DFT results

With r2SCAN+D4, we obtain for the (11-20) surface of Al2B3P4As (R3m) (6.9 Å film) an electron affinity χ of 4.6 eV.
Calculations on a slab model of the (10-10) surface of GaF₃ (about 7 Å thick) with DFT-HSE06 yield an ionization energy of 11.4 eV.
With DFT (LDA), we obtain for Y4SnSbS2 (P2/m) a near-Fermi-level density of states (DOS, window half-width ≈ 0.4 eV) of 0.410 states/eV per atom.
Calculations on VHf₂TaC₄ (R-3m) with DFT-HSE06 yield a computed E_gap of 0.0 eV.
Calculations on GaBP2 (Cmmm) with PBEsol+D3 (remark: doubtful: it includes the strain energy of another functional's geometry) yield a mixing energy relative to GaP and BP in the P42/mnm structure of 144.1 meV per atom.
Calculations on a neutral In vacancy (V(In)) (site 2 of 5) in In₅Al₃As₈ (Pm) (32-atom cell, from the pure elements) with MS-B86bl (remark: doubtful: it includes the strain energy of another functional's geometry) yield a ΔEf of 3.1 eV.
With DFT-HSE06, we obtain for S substituting for C in Al4CO4 (Cmc21) (1 in 4) a lattice parameter along the a axis of 5.669 Å, a unit cell dimension b of 8.858 Å, a cell length c of 9.459 Å, a mean dopant-site bond length (CN = 4) of 2.353 Å and a relative change in volume per atom of 6.405 %.
Calculations on a neutral S vacancy (V(S)) (next to 1 Cu and 3 In) in CuInS₂ (R3m) (28-atom cell, from the pure elements) with DFT (LDA) (remark: doubtful: it includes the strain energy of another functional's geometry) yield a ΔEf of 2.4 eV.
Calculations on a La atom occupying a Sr lattice site (La(Sr)) in Sr₂PtNiO₆ (R-3) (1 in 6) with HSE03 yield a net μ_spin per cell of 1 μ_B and a maximum atom-resolved spin moment of 1.336 μ_B.
With r2SCAN+SOC, we obtain for the (110) surface of Ag2GeS2Se (Cmc21) (18.0 Å film) (remark: doubtful: it includes the strain energy of another functional's geometry) a surface energy γ of 0.3 J/m2.
With DFT-r2SCAN, we obtain for MgMnBi₂S₄Br₂ (C2/m) (remark: not the ground state) a ΔHf of -1.0 eV/atom.
With DFT-r2SCAN, we obtain for Mn₂CoO₆ (C2/m) (remark: not the ground state) a net spin moment of 0.8 μB per atom.
With r2SCAN+D3(BJ), we obtain for Ag₄SnSb (P4/mmm) a near-Fermi-level density of states (DOS, window half-width ≈ 0.2 eV) of 0.341 states/eV per atom.
Calculations on AgZn₂Ga(110) (P4/mmm) (9.6 Å film) with DFT-r2SCAN yield a ⟨dNN⟩ of 2.695 Å, a slab thickness d between the centres of the outermost atoms of 7.456 Å and a minimum distance between any two atoms of 2.662 Å.
With PBEsol+DMFT, we obtain for the (10-10) surface of HfTiGe (P-62m) (6.1 Å film) a maximum dynamically screened moment of a d shell in the paramagnetic state of 0.530 μ_B, a largest instantaneous d-shell magnetic moment of 1.713 μ_B and a mass enhancement m*/m of 1.283.
Calculations on a neutral Sb vacancy (V(Sb)) (site 1 of 3) in MgLa₂Ni₃Sb₄ (P-4m2) (30-atom cell, from the pure elements) with r2SCAN+rVV10 yield a ΔEf of 1.5 eV.
Calculations on BaGeAs (P-6m2) with DFT-HSE06 (remark: doubtful: it includes the strain energy of another functional's geometry) yield a ΔHf of -0.7 eV/atom.
Calculations on a W atom occupying a Nb lattice site (W(Nb)) in NiAs-type NbS (1 in 24) with DFT-r2SCAN yield a near-Fermi-level density of states (DOS, window half-width ≈ 0.4 eV) of 0.605 states/eV per atom.
Calculations on K2NiF4-type Ca₂SiO₄(100) (7.1 Å film) with DFT-r2SCAN yield an ionization energy of 4.2 eV.
Calculations on the (10-10) surface of TiNb2Ru3 (P-3m1) (7.6 Å film) with DFT-HSE06 yield an E_vac − EF of 3.8 eV.
Calculations on a neutral Nb-on-W antisite (site 1 of 2) in NbWS4 (R3m) (36-atom cell) with GFN1-xTB (tight binding) yield a near-Fermi-level density of states (DOS, window half-width ≈ 0.4 eV) of 0.653 states/eV per atom.
Calculations on Cl substituting for S (3-fold site) in Sb2S2Se (C2/m) (1 in 12) with HSE06+D3(BJ) yield a computed largest Eg near the Fermi energy of 1.347 eV and a computed HOMO-LUMO energy gap ΔEHL of 0.000 eV. When Sb2S2Se (alloy, Pnma) is measured, the band gap is 1.42 eV (film, optical transmission).
With MGGAC, we obtain for an Y atom occupying a Ta lattice site (Y(Ta)) (14-fold site) in Ta₂Se (P4/nmm) (1 in 16) a near-Fermi-level density of states (DOS, window half-width ≈ 0.4 eV) of 0.483 states/eV per atom.
With DFT-HSE06, we obtain for Rb₂MgCdF₆ (Fm-3m) a volume per atom of 15 Å3/atom.
With DFT-PBEsol, we obtain for a slab model of the (100) surface of ZrAuCu (about 8 Å thick, with Pt for the outermost Au) a DOS spin polarization near EF of 10.48 %.
Calculations on IrPt(100) (P4/nmm) (9.6 Å film) with DFT-r2SCAN yield an E_vac − EF of 5.0 eV.
Calculations on Be₁₃AsTe₁₂ (P1) (close pair) with PET-OMat-S+D3(BJ) (machine-learned potential) yield a pair association energy (negative favors association) of 0.415 eV.
Calculations on the (0001) surface of Pt2Te (P63/mmc) (8.7 Å film) with DFT-HSE06 yield an E_vac − EF of 5.1 eV.
With DFT (LDA), we obtain for a Si atom occupying a Ga lattice site (Si(Ga)) (site 2 of 3) in In₄Ga₃AlSb₈ (Cm) (1 in 6) (remark: doubtful: it includes the strain energy of another functional's geometry) an energy of substitution of 1.2 eV.
Calculations on a neutral Ir vacancy (Vac(Ir)) in TiV₂Ir (F-43m) (32-atom cell, from the pure elements) with vdW-DF2 (remark: doubtful: it includes the strain energy of another functional's geometry) yield a ΔEf of 3.9 eV.
With rVV10, we obtain for neutral Sn on the Nb site (Sn(Nb)) (site 1 of 2) in SnHfNb₂S₈ (P2/m) (24-atom cell) a near-Fermi-level density of states (DOS, window half-width ≈ 0.4 eV) of 0.405 states/eV per atom.
With DFT-HSE06, we obtain for Sr₂TaN₃(001) (C2/c) (12.5 Å film) a surface energy γ of 0.9 J/m2.